CHfN₄Th (space group P3m1, trigonal) | r2SCAN | mean atomic volume: 14.4 Å³ per atom
SbTeTh₂ (space group Fm-3m, cubic) | r2SCAN+rVV10 | mean atomic volume: 28.4 Å³ per atom
AlCa₂Mg₃ (space group P6₃/mmc, hexagonal) | r2SCAN | mean atomic volume: 26.0 Å³ per atom
C₃MgZr₄ (space group R-3m, rhombohedral) | r2SCAN | mean atomic volume: 16.0 Å³ per atom
Ga₂S₆SiSn (space group P1, triclinic) | r2SCAN+rVV10 | mean atomic volume: 23.0 Å³ per atom
In3PS2 (space group P3m1) | r2SCAN+rVV10 | mean atomic volume: 26.1 Å³ per atom
Li₃PtSi (space group R3m, rhombohedral) | PBE | mean atomic volume: 13.9 Å³ per atom
CdGa₂HfN₄ (space group R3m, rhombohedral) | r2SCAN+rVV10 | mean atomic volume: 12.4 Å³ per atom
Nd2Ti2O7 (space group P21) | r2SCAN | mean atomic volume: 12.4 Å³ per atom [lab value: volume = 12.25 Å³/atom (diffraction)]
HgInGaS4 (space group I-4) | r2SCAN+rVV10 | mean atomic volume: 23.6 Å³ per atom
Ca₄IrN₃ (space group P2₁/m, monoclinic) | r2SCAN+rVV10 | mean atomic volume: 17.8 Å³ per atom
CaN₃TaZr (space group P3m1, trigonal) | r2SCAN | mean atomic volume: 12.1 Å³ per atom
CdNaP (space group Pnma, orthorhombic) | r2SCAN | mean atomic volume: 20.9 Å³ per atom
Ba₂CuLiTe₄ (space group P-4m2, tetragonal) | r2SCAN+rVV10 | mean atomic volume: 30.1 Å³ per atom
CaCdS₂ (space group P4/mmm, tetragonal) | HSE06 | mean atomic volume: 21.7 Å³ per atom
AsHLaNi (space group P4/nmm, tetragonal) | r2SCAN | mean atomic volume: 16.2 Å³ per atom
CsLuS₂ (space group R-3m, rhombohedral) | r2SCAN+rVV10 | mean atomic volume: 27.3 Å³ per atom
Cs₆MoO₁₂W₂ (space group C2/m, monoclinic) | r2SCAN | mean atomic volume: 23.3 Å³ per atom
KCuSi2 (space group Ama2) | r2SCAN | mean atomic volume: 25.6 Å³ per atom
BrFSn (space group P2₁, monoclinic) | r2SCAN+rVV10 | mean atomic volume: 23.2 Å³ per atom
Ta4Mo2ZnSn (space group Pmmm) | r2SCAN | mean atomic volume: 17.2 Å³ per atom
Ga₄P₄SZn (space group Imm2, orthorhombic) | r2SCAN | mean atomic volume: 20.2 Å³ per atom
ClHgK (space group Cmcm, orthorhombic) | r2SCAN | mean atomic volume: 31.4 Å³ per atom
Pt2ZrAl (space group P63/mmc) | r2SCAN | mean atomic volume: 17.2 Å³ per atom
CaO₆Pb₂W (space group R3, rhombohedral) | r2SCAN+rVV10 | mean atomic volume: 14.2 Å³ per atom
CoH₅Rb₂ (space group Cmcm, orthorhombic) | r2SCAN | mean atomic volume: 16.1 Å³ per atom
LaOs₃Si₂ (space group P6/mmm, hexagonal) | r2SCAN | mean atomic volume: 16.9 Å³ per atom
Al₃CuSb₄Zn (space group P-42m, tetragonal) | r2SCAN | mean atomic volume: 26.3 Å³ per atom
Fe₈ScSi₄Ti₃ (space group Pm-3m, cubic) | r2SCAN | mean atomic volume: 11.5 Å³ per atom
Al₂BaPd₃ (space group P6/mmm, hexagonal) | r2SCAN | mean atomic volume: 19.3 Å³ per atom
CuNaSe₃Zr (space group Pnma, orthorhombic) | r2SCAN | mean atomic volume: 22.5 Å³ per atom
F₂GeIK (space group P2₁/m, monoclinic) | r2SCAN | mean atomic volume: 27.8 Å³ per atom